DFT results

GaGe2ScTe5 (P3m1) by rev-vdW-DF2 (remark: doubtful) → lattice constant c 17.05 Å
Ba2O4Ti (I4/mmm), at the lattice parameters of Ba2HfO4 by PBE → lowest optical phonon at the zone centre (negative if imaginary) -280.4 cm⁻¹, mean electronic relative permittivity 5.048
IrSi (P213), +0.5% uniaxial strain along [001] by CHGNet 0.3.0 (machine-learned potential) → volume 13.6 Å³ per atom [measured: unstrained IrSi (Pnma): volume = 13.99 Å³/atom (diffraction)]
α-Si3N4 (P31c), -1.2% biaxial strain in the (0001) plane by PBE → computed band gap 4.91 eV [measured: unstrained Si3N4 (P31c): optical gap = 5.6 eV (powder, diffuse reflectance edge)]
tetragonal BaO3Ti, biaxially strained by -1.5% in the (001) plane by GW (G0W0 from PBEsol) → computed smallest direct gap 4.012 eV [measured: unstrained BaO3Ti (tetragonal, P4mm): smallest direct gap = 3.05 eV (single crystal, 298 K, from k^2 extrapolation, optical absorption edge)]
Sb2S3, sheet, +1.6% biaxial strain in its plane by HSE06@PBE → computed band gap 1.84 eV
As2Ru2Sr (I4/mmm), -3% [100] uniaxial strain by PBEsol → lattice constant c 11.22 Å, density 7.683 g/cm³, mean distance to the nearest neighbour 2.572 Å, shortest distance from Ru to its first shell of neighbours 2.389 Å, longest distance from Ru to its first shell of neighbours 2.417 Å, mean transverse strain 1.435 % [measured: unstrained As2Ru2Sr (ThCr2Si2-type tetragonal, I4/mmm): a = 4.171, c = 11.184 Å (powder XRD)]
HfS2, sheet by LDA → mean in-plane Young's modulus of the sheet 83.62 N/m
ZnGaAl (P4mm) by PBEsol → energy of formation 0.08 eV per atom
ordered Si1.5Ge0.5C (P3m1) by LDA → volume 12.6 Å³ per atom
La2MoN2O2 (P-6m2) by PBE → density of states within about 0.2 eV of the Fermi level 0.219 states/eV per atom, largest spin moment on one atom 0.625 μB
ordered Mg0.75Cd0.25Te (P-43m) by GLLB-SC → computed band gap 3.12 eV [measured: Mg0.75Cd0.25Te (alloy, F-43m): band gap = 2.8 eV (film)]
C2GeZnZr4 (P-6m2) by PBE → density of states within about 0.2 eV of the Fermi level 0.564 states/eV per atom
stannite CdCu2Se4Sn by PBEsol → volume 24.1 Å³ per atom [measured: volume = 24.26 Å³/atom (diffraction)]
zinc-blende GaAs (F-43m), +1.5% biaxial strain in the (001) plane by PBEsol (remark: without LO-TO splitting) → top optical phonon 258 cm⁻¹ [measured: unstrained GaAs (F-43m): highest zone-centre phonon = 269 cm⁻¹ (far-infrared ellipsometry)]
B2 FeRh (Pm-3m), -3% biaxial strain in the (001) plane by PET-OMat-S (machine-learned potential) (remark: without LO-TO splitting) → top optical phonon 213 cm⁻¹
B6Mg2Ti (C2/m) by MACE-MPA-0 (machine-learned potential) → volume 9.1 Å³ per atom
Fe6Ge3LiSi (R3m), -3.6% [0001] uniaxial strain by revTPSS → net moment 1.00 μB per atom
Ga3AlAs4 (Cm), -0.5% biaxial strain in the (001) plane by PBEsol → lattice constant a 13.21 Å, lattice constant b 3.987 Å, lattice constant c 6.955 Å, density 4.929 g/cm³, mean distance to the nearest neighbour 2.445 Å, shortest distance from Ga to its first shell of neighbours 2.443 Å
ordered KTa0.5Nb0.5O3 (P4/mmm) by HSE06@PBE → computed smallest direct gap 3.860 eV
MgS2 (R-3m), initial space group C2/m by GW (G0W0 from PBE) → computed smallest direct gap 2.431 eV
ordered Sr0.5Ca0.5NbO3 (P4/mmm) by PBEsol → energy of formation -2.88 eV per atom
Ga2N3Y (Immm) by mBJ → hole mass (harmonic mean over directions) 0.694 m_e
Fe2MnNi9 (P4/mmm), biaxially strained by -1% in the (001) plane by PBEsol → computed band gap 0.00 eV